crystal; space group; case; method; remark; result; measured
AlIn2GaAs4 (aluminum indium gallium arsenide); P-42m, No. 111; -; HSE06@PBE; -; calculated bandgap 0.97 eV; -
InGa2As3 (indium gallium arsenide); I-4m2, No. 119; (001) plane strained biaxially by +2.4%; PBE+D3(BJ); -; lowest zone-centre optic mode frequency (negative when imaginary) 57.02 cm⁻¹; -
In3Ga2Al3P8 (indium gallium aluminum phosphide); Cm, No. 8; (001) plane strained biaxially by +1.5%; DFT-PBEsol; -; atomic volume 22.5 Å³ per atom; -
orthorhombic calcium titanium trioxide; -; (001) plane strained biaxially by +2%; LAK; -; calculated bandgap 2.86 eV; CaTiO3 (Pnma): band gap 3.4 eV (n-type)
scandium orthoniobate; Cmmm, No. 65; -; DFT-r2SCAN; -; hole effective mass (harmonic mean over directions) 2.084 mₑ; -
intermetallic TaCo2Al; P4/mmm, No. 123; -; DFT-PBE; -; Debye temperature from elastic constants 422.4 K; -
Au2CuSn3; C2/m; +1% uniaxial strain along [010]; DFT-PBE; -; atomic volume 22.3 Å³ per atom; -
TaMo2ReS8 (tantalum molybdenum rhenium sulfide); Pmm2, No. 25; -; PET-OMAD-S+D3(BJ) (machine-learned potential); -; "G_VRH 48.22 GPa; Hill-averaged Young's modulus 119.7 GPa; isotropic Poisson ratio (VRH) 0.241"; -
intermetallic PdCuIn; P3m1, No. 156; -; DFT-PBEsol; -; average DOS within approximately ±0.2 eV of the Fermi level 0.354 states/eV per atom; -
β-pyrochlore CsW2O6; -; (001) plane strained biaxially by -1.5%; PET-MAD-S 1.6 (machine-learned potential); -; atomic volume 15.0 Å³ per atom; -
TiSi2O6; C2/c, No. 15; -; DFT-PBEsol; doubtful; hole effective mass (harmonic mean over directions) 2.170 mₑ; -
Ga5AlN5P; Cm, No. 8; -; DFT-PBE; -; mean bond length between the P site and its 4 nearest neighbours 2.244 Å; -
paraelectric lithium metaniobate; -; pressurized to 4.5 GPa; PET-OMat-S (machine-learned potential); -; atomic volume 10.7 Å³ per atom; LiNbO3 (R-3c) at ambient pressure: volume 10.29 Å³/atom (diffraction)
HfTaCSi; R3m; -; DFT-r2SCAN; -; "average DOS within approximately ±0.2 eV of the Fermi level 0.622 states/eV per atom; Fermi velocity averaged over the Fermi surface 4.184 10⁵ m/s"; -
hexagonal zinc(II) sulfide; -; (10-10) plane strained biaxially by -1%; DFT-PBE; -; calculated minimum vertical band gap 2.114 eV; unstrained ZnS (2H, P63mc): band gap 3.91 eV (2 K, gap at Gamma)
InGaO3 (indium gallium oxide); R-3c, No. 167; in the InAlO3 lattice; vdW-DF; -; calculated minimum vertical band gap 2.048 eV; unstrained InGaO3 (β-Ga2O3 type, C2/m): band gap 3.3 eV (approximate)
Bi2IrAlO6; P4/mmm; -; MACE-MPA-0 (machine-learned potential); -; formation energy per atom -1.41 eV per atom; -
MnFe2CoNi8; C2/m; -; SevenNet-0 (machine-learned potential); -; lowest zone-centre optic mode frequency (negative when imaginary) 103.5 cm⁻¹; -
TiSi4C5; P3m1, No. 156; -; DFT-PBEsol; -; me* 1.18 mₑ; -
LaYLu2O6 (lanthanum yttrium lutetium oxide); R32, No. 155; in the LaYSc2O6 lattice; DFT-HSE06; -; calculated bandgap 5.92 eV; -
Sn3AlN (tin aluminum nitride); Pm-3m, No. 221; -; PET-OMat-S (machine-learned potential); -; formation energy per atom 0.53 eV per atom; -
Ba2GaSbO6; P4/mmm; -; SevenNet-l3i5 (machine-learned potential); -; formation energy per atom -2.13 eV per atom; -
iron palladium; P6_3/mmc, No. 194; (0001) plane strained biaxially by +1%; DFT-PBE; -; net spin moment 1.62 μB/atom; unstrained FePd (alloy, Fm-3m): saturation moment per atom 1.685 μB (magnetic induction)
SrMgGe (strontium magnesium germanide); F-43m, No. 216; in the CaMgGe lattice; DFT (LDA); -; K0 66 GPa; -
intermetallic MnFePtNi; Pmmm, No. 47; (001) plane strained biaxially by +1.5%; PET-OMat-S (machine-learned potential); -; "E_strained − E_unstrained 3.313 meV atom⁻¹; average in-plane stress (tensile positive) 2.541 GPa"; -
L10 PdPt; P4/mmm, No. 123; -; BLYP; -; "average DOS within approximately ±0.2 eV of the Fermi level 2.058 states/eV per atom; Fermi velocity averaged over the Fermi surface 2.936 10⁵ m/s; G_VRH 34.93 GPa; Hill-averaged Young's modulus 97.75 GPa; elastic constant C11 230.7 GPa; elastic constant C12 115.4 GPa"; -
intermetallic Mn6RuPd; P-6m2, No. 187; +1.5% biaxial strain in (0001), no Poisson relaxation; DFT-PBEsol; -; "average DOS within approximately ±0.2 eV of the Fermi level 1.119 states/eV per atom; E_strained − E_unstrained 9.941 meV atom⁻¹; average in-plane stress (tensile positive) 8.823 GPa"; -
LiAlO2; I4/mmm; at 8 GPa; DFT-HSE06; -; calculated minimum vertical band gap 4.712 eV; -
SnSi5C6; P3m1, No. 156; (10-10) plane strained biaxially by -0.75%; DFT-r2SCAN; -; "lattice constant c 15.47 Å; density 4.131 g cm⁻³; mean NN distance 1.887 Å; smallest first-neighbour distance of silicon 1.829 Å; distance from Si to its farthest first-shell neighbor 1.926 Å; lattice strain perpendicular to the (10-10) planes 0.266 %"; -
intermetallic Mn7FeNi8; Fmmm, No. 69; -0.5% uniaxial strain parallel to [100]; PET-OMat-S (machine-learned potential); doubtful: it relaxed to a cell whose proportions differ from the given one's by over 8%; "E_strained − E_unstrained 0.039 meV atom⁻¹; σ (uniaxial, tension positive) -0.188 GPa"; -
HfTa2Ge6; C222; -1% biaxial strain in the (100) plane; DFT-r2SCAN; -; "average DOS within approximately ±0.2 eV of the Fermi level 0.235 states/eV per atom; E_strained − E_unstrained 4.323 meV atom⁻¹; average in-plane stress (tensile positive) -4.142 GPa"; -
SnSiGeO6; P1, No. 1; (001) plane strained biaxially by -1.5%; DFT-r2SCAN; -; "length of lattice vector a 4.809 Å; length of lattice vector b 5.107 Å; lattice constant c 5.790 Å; density 4.147 g cm⁻³; mean NN distance 1.695 Å; smallest first-neighbour distance of germanium 1.731 Å"; -